How well do first-principles methods describe C4H10ONBr (P21/c)?

Volume: calculated: r2SCAN+rVV10 8.95 Å³/atom | lab: 9.24 Å³/atom (173 K, diffraction)